Relaxed structures from a DFT study of interstitial Au in WO3 (P21/c)

They can include metastable forms and reference structures, such as a clean host or a free molecule. Learned potentials proposed many of the starting structures, and made any amorphous part.

A periodic cell (AuO48W16, charge +4, net moment 1 μB), relaxed in DD-RSH-CAM with forces of up to 0.18 eV/Å left:
65
Lattice="0 -10.3897 0 10.5708 0 0.0118 5.0934 -5.1948 7.7434" pbc="T T T"
O 3.926 -6.771 0.042
O 1.397 -8.828 0.058
O 9.144 -6.652 0.061
O 3.944 -1.331 0.063
W 6.67 -9.081 1.577
O 2.286 -5.362 1.619
O 7.66 -10.552 1.683
O 10.302 -10.159 1.739
W 1.282 -9.179 1.732
O 5.008 -4.941 1.709
W 6.628 -3.913 1.673
W 11.657 -3.825 1.685
O 2.392 -10.558 1.845
O 7.692 -5.315 1.829
O 10.267 -4.94 1.771
O 4.925 -9.932 1.899
O 2.756 -2.836 2.022
O 5.433 -2.323 2
O 8.023 -7.963 2.078
O 10.726 -7.531 2.1
O 5.501 -7.417 2.061
W 3.773 -6.218 2.112
O 8.057 -2.697 2.075
O 10.723 -2.333 2.121
W 3.885 -1.463 2.145
W 9.174 -11.653 2.182
W 9.257 -6.545 2.195
O 2.931 -8.019 2.423
Au 4.479 -8.866 3.498
O 11.788 -4.137 3.746
O 3.776 -5.991 3.809
O 6.389 -3.999 3.817
O 3.875 -11.535 3.852
O 9.124 -11.412 3.868
O 6.325 -9.367 3.908
O 11.63 -9.268 3.858
O 9.14 -6.3 3.888
O 4.754 -7.956 5.289
W 11.831 -3.879 5.457
W 6.4 -3.737 5.522
O 10.273 -13.163 5.623
O 12.921 -12.892 5.572
O 7.624 -12.811 5.611
W 11.639 -8.934 5.558
O 12.834 -7.631 5.607
O 4.941 -13.103 5.726
O 10.145 -7.922 5.717
O 7.556 -7.637 5.693
W 6.582 -9.092 5.755
O 13.069 -10.295 5.901
O 10.531 -5.29 5.936
O 7.834 -5.048 5.903
O 5.17 -10.463 6.039
O 10.46 -10.521 6.028
O 7.844 -10.254 5.954
W 14.421 -6.418 6.035
O 5.249 -5.322 5.966
O 13.126 -5.1 5.966
W 9.215 -11.774 6.079
W 14.325 -11.556 6.104
W 9.088 -6.313 6.08
O 11.693 -14.038 7.651
O 11.722 -8.882 7.717
O 6.225 -8.764 7.667
O 14.407 -6.758 7.719

A periodic cell (AuO48W16, charge +3), relaxed in DD-RSH-CAM with forces of up to 0.14 eV/Å left:
65
Lattice="0 -10.3897 0 10.5708 0 0.0118 5.0934 -5.1948 7.7434" pbc="T T T"
O 9.159 -6.649 0.025
O 3.944 -1.413 0.023
O 9.127 -1.369 0.023
O 3.92 -6.64 0.105
W 6.417 -9.069 1.578
O 5.066 -10.174 1.724
O 10.353 -10.227 1.704
W 1.121 -9.045 1.673
W 1.285 -4.081 1.725
W 6.382 -3.856 1.683
O 5.036 -5.015 1.81
O 10.389 -5.045 1.771
O 2.451 -10.482 1.877
O 7.703 -10.481 1.934
O 2.478 -5.379 1.863
O 7.734 -5.278 1.881
O 10.764 -2.433 1.936
W 9.305 -1.495 1.943
O 10.664 -7.589 1.998
O 5.454 -7.548 2.019
O 8.069 -2.74 2.008
O 5.415 -2.357 1.999
O 7.976 -7.952 2.089
O 2.773 -7.936 2.142
O 2.739 -2.764 2.089
W 3.758 -11.692 2.181
W 3.908 -6.597 2.249
W 9.022 -6.504 2.184
O 9.325 -11.554 3.799
O 6.459 -3.989 3.843
O 11.686 -4.008 3.776
O 3.916 -11.507 3.888
Au 7.805 -10.364 3.87
O 6.285 -9.173 3.94
O 11.69 -9.225 3.852
O 9.148 -6.353 3.897
O 3.923 -6.331 3.965
W 11.7 -3.743 5.491
O 7.631 -12.778 5.649
O 12.835 -12.794 5.601
W 11.85 -9.038 5.559
O 12.868 -7.576 5.649
W 6.586 -3.837 5.556
O 10.153 -13.181 5.72
O 4.943 -13.141 5.742
O 10.193 -7.984 5.741
O 7.538 -7.601 5.734
O 7.906 -10.248 5.805
W 6.302 -8.846 5.796
O 4.843 -7.908 5.803
O 13.158 -10.248 5.863
O 10.571 -5.325 5.927
O 7.874 -5.062 5.859
O 13.13 -4.961 5.878
O 10.542 -10.556 6.018
O 5.256 -10.504 6.033
W 14.323 -6.259 6.015
O 5.219 -5.295 5.971
W 14.487 -11.685 6.067
W 9.226 -6.485 6.057
W 9.191 -11.66 6.162
O 11.686 -14.091 7.635
O 6.451 -14.08 7.715
O 6.479 -8.974 7.716
O 11.666 -8.926 7.717

A periodic cell (AuO48W16, charge +2, net moment 1 μB), relaxed in DD-RSH-CAM with forces of up to 0.18 eV/Å left:
65
Lattice="0 -10.3897 0 10.5708 0 0.0118 5.0934 -5.1948 7.7434" pbc="T T T"
O 1.291 -4.333 0.04
O 1.326 -8.626 0.062
O 4.178 -1.349 0.059
O 9.056 -1.293 0.075
W 6.385 -9.067 1.649
W 6.58 -4.019 1.637
O 2.53 -10.458 1.728
O 5.325 -7.63 1.67
O 7.855 -5.277 1.667
O 5.157 -5.099 1.696
O 10.653 -2.454 1.74
O 10.441 -10.265 1.77
W 1.29 -9.205 1.777
O 7.98 -7.893 1.774
W 11.679 -3.885 1.789
O 2.696 -2.702 1.806
O 5.118 -10.279 2.015
O 7.787 -10.428 2.121
O 10.394 -5.074 2.137
O 7.989 -2.695 2.13
W 9.053 -11.66 2.2
O 2.727 -7.871 2.217
O 10.629 -7.663 2.246
W 9.16 -6.641 2.25
O 2.555 -5.224 2.213
O 5.375 -2.505 2.163
W 3.934 -1.463 2.185
W 3.838 -6.467 2.277
O 6.453 -8.813 3.784
O 6.511 -4.223 3.794
O 3.635 -11.683 3.893
O 9.41 -11.646 3.911
O 11.8 -9.329 3.87
O 8.835 -6.495 3.929
O 11.762 -3.693 3.872
O 4.211 -6.447 3.954
O 5.069 -13.076 5.539
O 7.738 -12.933 5.508
O 5.178 -10.441 5.532
W 6.459 -9.184 5.466
W 6.47 -3.799 5.461
O 7.842 -10.316 5.551
W 11.754 -8.918 5.57
O 10.337 -7.843 5.623
O 13.037 -7.698 5.621
O 10.458 -5.286 5.633
W 11.752 -4.057 5.575
O 13.156 -5.149 5.666
O 10.357 -13.058 6.002
O 12.999 -12.938 6.005
W 9.242 -11.682 5.996
W 14.251 -11.682 5.991
O 10.485 -10.428 6.045
O 13.122 -10.317 6.03
O 5.089 -7.885 6.04
O 7.679 -7.757 6.012
W 8.951 -6.489 6.108
W 14.552 -6.483 6.137
O 5.245 -5.226 6.081
O 7.827 -5.1 6.053
O 11.665 -14.514 7.689
Au 6.428 -11.694 7.742
O 8.625 -11.682 7.693
O 14.798 -11.713 7.706
O 11.704 -8.822 7.695

A periodic cell (AuO48W16, charge +1), relaxed in DD-RSH-CAM with forces of up to 0.21 eV/Å left:
65
Lattice="0 -10.3897 0 10.5708 0 0.0118 5.0934 -5.1948 7.7434" pbc="T T T"
O 3.95 -6.71 0.01
O 9.213 -6.698 0.05
O 3.928 -1.535 0.026
O 9.235 -1.503 0.07
W 6.586 -9.212 1.696
W 11.679 -9.084 1.727
O 5.078 -5.063 1.749
W 1.26 -4.031 1.658
W 6.421 -3.888 1.67
O 2.473 -10.468 1.839
O 7.779 -10.515 1.834
O 5.094 -10.256 1.753
O 10.357 -10.269 1.805
O 2.501 -5.303 1.772
O 7.748 -5.27 1.826
O 10.379 -5.076 1.768
O 2.686 -7.893 2.114
O 7.971 -7.908 2.13
O 5.378 -7.652 2.094
O 10.627 -7.631 2.086
O 2.691 -2.723 2.123
O 7.985 -2.735 2.114
O 10.681 -2.469 2.106
O 5.365 -2.424 2.052
W 9.217 -11.845 2.218
W 3.795 -11.724 2.215
W 3.932 -6.601 2.228
W 9.072 -6.487 2.205
O 6.439 -9.309 3.844
O 6.423 -4.107 3.827
O 11.765 -4.128 3.836
O 3.884 -11.5 3.915
O 9.177 -11.533 3.927
O 11.745 -9.287 3.853
O 3.897 -6.292 3.921
O 9.142 -6.281 3.912
W 6.406 -8.991 5.542
W 6.449 -3.841 5.525
W 11.739 -3.812 5.53
O 7.631 -12.895 5.624
O 12.941 -12.895 5.632
W 11.789 -9.039 5.558
O 7.626 -7.694 5.626
O 12.931 -7.687 5.65
O 4.958 -13.166 5.678
O 10.267 -13.166 5.665
O 4.938 -7.964 5.662
O 10.242 -7.974 5.673
O 7.854 -10.301 5.943
O 13.137 -10.323 5.942
O 7.857 -5.123 5.94
W 9.096 -11.567 6.032
O 5.251 -10.546 5.996
O 10.534 -10.53 5.98
O 5.261 -5.353 6
O 10.542 -5.36 5.981
O 13.148 -5.121 5.97
W 14.423 -11.649 6.092
W 9.15 -6.497 6.057
W 14.392 -6.4 6.109
Au 8.961 -14.31 7.739
O 6.35 -14.092 7.738
O 11.736 -14.122 7.728
O 6.398 -8.911 7.701
O 11.666 -8.889 7.706

A periodic cell (AuO48W16, charge +1), relaxed in HSE06 with forces of up to 0.18 eV/Å left:
65
Lattice="0 -10.3897 0 10.5708 0 0.0118 5.0934 -5.1948 7.7434" pbc="T T T"
O 4.049 -6.76 0.022
O 9.196 -6.729 0.042
Au 1.427 -6.451 0.02
O 3.98 -1.555 0.054
O 9.282 -1.576 0.061
W 6.551 -3.986 1.649
O 2.476 -10.533 1.748
O 5.076 -10.193 1.704
O 10.365 -10.207 1.733
W 1.277 -9.209 1.717
W 6.522 -9.13 1.665
O 7.748 -5.325 1.737
O 5.066 -4.993 1.705
O 10.346 -4.979 1.744
W 1.216 -3.887 1.682
O 7.762 -10.513 1.762
O 2.478 -5.316 1.765
O 5.47 -7.574 2.126
O 5.488 -2.384 2.14
O 10.751 -2.375 2.138
W 3.973 -11.79 2.211
W 9.162 -11.741 2.204
O 2.795 -7.938 2.185
O 8.05 -7.94 2.187
O 10.721 -7.578 2.158
W 3.937 -6.552 2.227
W 9.209 -6.577 2.239
O 8.063 -2.758 2.169
O 2.792 -2.749 2.175
O 6.498 -9.354 3.827
O 11.778 -9.322 3.828
O 6.487 -4.172 3.822
O 11.814 -4.183 3.84
O 3.931 -11.398 3.911
O 9.205 -11.417 3.912
O 3.955 -6.208 3.928
O 9.174 -6.186 3.934
W 6.588 -9.052 5.532
W 11.731 -8.934 5.54
W 6.445 -3.79 5.516
O 4.952 -13.171 5.605
O 10.282 -13.19 5.619
O 7.658 -12.841 5.574
O 12.931 -12.817 5.575
O 4.971 -8.007 5.642
O 10.221 -7.963 5.604
O 7.644 -7.61 5.567
O 12.923 -7.6 5.589
W 11.878 -3.905 5.552
O 7.964 -10.252 5.948
W 9.277 -11.701 6.037
O 5.332 -10.566 6.041
O 10.648 -10.553 6.004
O 13.218 -10.209 5.984
O 5.354 -5.369 6.05
O 10.623 -5.359 6.039
O 13.253 -5.066 5.987
O 7.926 -5.031 6.037
W 14.362 -11.576 6.071
W 14.534 -6.507 6.091
W 9.123 -6.362 6.096
O 6.429 -13.997 7.732
O 11.737 -14.009 7.703
O 6.451 -8.767 7.712
O 11.714 -8.811 7.686

A periodic cell (AuO48W16, charge +4, atomic moments summing to 0.9 μB), relaxed in r2SCAN with forces of up to 0.15 eV/Å left:
65
Lattice="0 -10.3897 0 10.5708 0 0.0118 5.0934 -5.1948 7.7434" pbc="T T T"
O 1.379 -8.731 0.01
O 3.929 -6.867 0.04
O 9.154 -6.75 0.076
O 3.944 -1.445 0.085
O 7.597 -10.588 1.607
W 6.646 -9.047 1.571
O 2.255 -5.408 1.567
O 4.967 -4.911 1.638
O 10.246 -10.112 1.656
W 1.267 -9.17 1.7
O 7.634 -5.389 1.742
O 10.203 -4.895 1.708
W 6.625 -3.913 1.67
W 11.656 -3.834 1.698
O 2.347 -10.603 1.759
O 4.885 -9.959 1.81
W 3.79 -6.241 2.104
O 2.803 -2.887 2.129
O 5.476 -2.302 2.099
W 9.162 -11.641 2.174
O 8.071 -8.025 2.168
O 5.47 -7.467 2.162
O 10.762 -7.493 2.17
W 9.244 -6.544 2.207
O 8.097 -2.759 2.155
O 10.757 -2.293 2.193
W 3.89 -1.462 2.15
O 2.883 -8.047 2.428
Au 4.445 -8.92 3.487
O 11.791 -4.254 3.74
O 11.643 -9.367 3.837
O 3.786 -5.958 3.826
O 6.407 -4.11 3.804
O 3.866 -11.378 3.879
O 9.114 -11.301 3.876
O 6.34 -9.456 3.903
O 9.122 -6.192 3.915
O 4.723 -8.02 5.308
O 10.189 -13.241 5.525
O 12.85 -12.797 5.481
O 7.548 -12.715 5.531
W 11.64 -8.931 5.544
O 12.782 -7.543 5.522
W 11.835 -3.873 5.457
W 6.399 -3.733 5.519
O 4.861 -13.164 5.644
O 7.507 -7.548 5.616
O 10.081 -7.987 5.65
W 6.598 -9.076 5.753
O 7.949 -10.164 6.014
O 13.15 -10.199 5.984
W 14.431 -6.422 6.046
O 5.327 -5.381 6.028
O 10.62 -5.363 6.016
O 13.216 -5 6.043
O 7.919 -4.948 5.991
W 9.222 -11.782 6.061
W 14.344 -11.555 6.106
O 10.561 -10.597 6.085
O 5.265 -10.524 6.118
W 9.096 -6.317 6.083
O 11.696 -13.897 7.628
O 11.723 -8.764 7.701
O 6.254 -8.671 7.673
O 14.386 -6.836 7.747

A periodic cell (AuO48W16, charge +3), relaxed in r2SCAN with forces of up to 0.34 eV/Å left:
65
Lattice="0 -10.3897 0 10.5708 0 0.0118 5.0934 -5.1948 7.7434" pbc="T T T"
O 9.164 -6.775 0.039
O 3.946 -1.556 0.041
O 9.12 -1.509 0.031
O 3.909 -6.766 0.104
O 10.271 -10.157 1.617
O 4.978 -10.104 1.64
W 6.405 -9.05 1.59
W 1.107 -9.029 1.677
O 2.385 -5.484 1.743
O 10.304 -4.965 1.688
O 4.944 -4.934 1.718
W 1.28 -4.079 1.721
W 6.37 -3.831 1.684
O 2.367 -10.569 1.782
O 7.643 -5.361 1.778
O 7.626 -10.564 1.898
O 10.86 -2.357 2.017
W 9.32 -1.503 1.959
O 5.524 -7.465 2.091
O 10.726 -7.522 2.096
O 8.139 -2.833 2.104
O 5.486 -2.282 2.1
W 3.75 -11.688 2.178
O 2.836 -8.014 2.229
O 8.034 -8.019 2.188
W 3.907 -6.587 2.24
W 9.013 -6.489 2.18
O 2.817 -2.854 2.184
O 9.423 -11.499 3.828
O 11.71 -9.351 3.838
O 11.705 -4.154 3.777
O 6.47 -4.13 3.83
O 3.895 -11.381 3.902
Au 7.805 -10.364 3.869
O 6.187 -9.23 3.911
O 9.137 -6.211 3.91
O 3.905 -6.186 3.963
O 12.771 -12.716 5.513
W 11.7 -3.753 5.5
O 10.083 -13.265 5.648
O 4.881 -13.208 5.646
O 7.574 -12.71 5.55
W 11.858 -9.042 5.562
O 10.122 -8.059 5.64
O 7.469 -7.508 5.637
O 12.791 -7.487 5.554
W 6.595 -3.851 5.56
O 4.747 -7.984 5.722
O 7.983 -10.166 5.841
W 6.287 -8.838 5.78
O 13.241 -10.161 5.958
W 14.328 -6.262 6.018
O 10.664 -5.407 6.02
O 7.965 -4.978 5.961
O 13.223 -4.856 5.998
W 14.501 -11.701 6.063
O 5.337 -10.574 6.12
O 10.63 -10.626 6.102
W 9.238 -6.51 6.056
O 5.304 -5.376 6.054
W 9.203 -11.68 6.15
O 11.697 -13.965 7.636
O 6.445 -13.954 7.701
O 6.486 -8.833 7.708
O 11.663 -8.783 7.699

A periodic cell (AuO48W16, charge +2, atomic moments summing to 0.9 μB), relaxed in r2SCAN with forces of up to 0.15 eV/Å left:
65
Lattice="0 -10.3897 0 10.5708 0 0.0118 5.0934 -5.1948 7.7434" pbc="T T T"
O 3.993 -6.825 0.04
O 1.182 -3.631 0.019
O 9.186 -6.712 0.08
O 9.269 -1.582 0.089
O 4.008 -1.474 0.095
O 7.599 -10.623 1.623
O 10.328 -10.135 1.599
W 1.31 -9.208 1.624
W 6.591 -9.134 1.637
O 2.38 -5.417 1.679
O 4.99 -4.959 1.66
W 6.527 -4.017 1.693
W 1.433 -3.892 1.734
O 2.397 -10.638 1.802
O 4.964 -10.101 1.833
O 7.666 -5.431 1.837
O 10.261 -4.906 1.924
O 8.138 -8.113 2.044
O 10.818 -7.519 1.972
W 9.222 -11.796 2.123
W 9.361 -6.441 2.072
O 2.862 -2.808 2.079
O 5.508 -2.346 2.134
W 4.051 -11.667 2.225
O 2.835 -8.013 2.199
O 5.503 -7.524 2.188
W 3.949 -6.597 2.231
O 8.1 -2.796 2.262
O 10.752 -2.337 2.258
O 9.143 -11.024 3.804
O 11.789 -9.31 3.836
O 6.42 -4.169 3.824
O 11.874 -4.184 3.832
O 6.494 -9.369 3.877
Au 9.111 -8.838 3.866
O 9.152 -6.596 3.897
O 3.877 -6.151 3.936
O 3.902 -11.497 3.968
O 10.172 -13.185 5.448
O 7.619 -12.75 5.465
W 11.574 -3.936 5.548
W 6.576 -3.824 5.536
W 6.26 -9.132 5.615
W 11.913 -9.054 5.585
O 4.853 -8.008 5.586
O 12.856 -7.529 5.609
O 4.941 -13.242 5.734
O 12.832 -12.79 5.676
O 10.166 -8.129 5.735
O 7.515 -7.607 5.809
O 10.621 -5.46 5.899
O 8.035 -5.012 5.872
W 14.326 -11.832 6.046
O 5.332 -10.648 6.018
O 10.681 -10.624 6.046
O 13.319 -10.182 5.953
W 9.142 -11.561 6.098
O 7.965 -10.185 6.095
W 9.015 -6.582 6.1
W 14.42 -6.326 6.096
O 5.388 -5.401 6.059
O 13.262 -4.95 6.09
O 6.61 -14.048 7.658
O 11.548 -13.995 7.661
O 11.806 -8.846 7.727
